Computed values

DFT (r2SCAN) gives TiGe2O6 (space group P-31m) a volume of 9.6 Å³/atom. EAM (force field) gives TiAg2Al (space group Fm-3m) a volume of 17.9 Å³/atom. rev-vdW-DF2 gives 4H-tin disulfide (space group P63mc) (uniaxial strain ε = +2% along [11-20]) a volume of 23.3 Å³/atom. r²SCAN+rVV10 gives Zn2STe (space group I-42d) a volume of 23.4 Å³/atom. DFT (r2SCAN) gives FePb4 (space group P4/mcc) (remark: doubtful) a volume of 27.6 Å³/atom. DFT (PBEsol) predicts that In2HfBr2I4 (space group C2/m) has a volume of 35.5 Å³/atom. rev-vdW-DF2 gives GST124 (space group I-4m2) a volume of 31.8 Å³/atom. DFT (PBEsol) gives MnFeCo3Ni3 (space group P4mm) a volume of 10.6 Å³/atom. DFT (PBEsol) predicts that Hg3Cd5S7Se (space group P3m1) has a volume of 25.5 Å³/atom. DFT (r2SCAN) gives PbO2 (space group Fm-3m) (at 1.5 GPa) a volume of 12.5 Å³/atom. Experimentally, PbO2 (P42/mnm) at ambient pressure has a volume of 13.87 Å³/atom (diffraction). DFT (PBEsol) gives PbSnSeTe (space group Pmm2) ((001)-plane biaxial strain: +2.4%) a volume of 30.7 Å³/atom. MS1 gives Ga3Al2P4As (space group R3m) ((0001)-plane biaxial strain: +1%) a volume of 21.3 Å³/atom. DFT (r2SCAN) gives scandium(III) telluride (space group Fddd) (1.5 GPa) a volume of 29.3 Å³/atom. When Sc2Te3 (Fddd) at ambient pressure is measured, the volume is 29.41 Å³/atom (298 K, diffraction). PET-OMat-S (machine-learned potential) predicts that Fe4Al3 (space group I4/mmm) has a volume of 12.5 Å³/atom. DFT (PBEsol) gives CoFe3 (space group R-3m) a volume of 11.0 Å³/atom. DFT (PBEsol) predicts that CaPb2O5 (space group C2/c) has a volume of 15.4 Å³/atom. BEEF-vdW predicts that HfNiSi3 (space group Cmmm) has a volume of 14.9 Å³/atom. TM gives Fe2InSi (space group P4/mmm) (AFM stacking of FM (100) layers) a volume of 12.7 Å³/atom. DFT (r2SCAN) gives TaNi2B4 (space group Immm) (at 4.5 GPa) a volume of 8.4 Å³/atom. DFT (PBEsol) gives zinc blende magnesium selenide (space group F-43m) ((001)-plane biaxial strain: +3%) a volume of 26.5 Å³/atom. PET-MAD-S 1.6 (machine-learned potential) gives SrPbH6 (space group R-3) a volume of 12.1 Å³/atom. SevenNet-l3i5 (machine-learned potential) predicts that Ag2AuIn4 (space group C2/m) (remark: doubtful: it relaxed to a cell whose proportions differ from the given one's by over 8%) has a volume of 24.3 Å³/atom. DFT (r2SCAN) predicts that Ba6NiAu (space group P-31c) has a volume of 51.0 Å³/atom. DFT (r2SCAN) gives Fe7Ga (space group I4/mmm) a volume of 11.9 Å³/atom.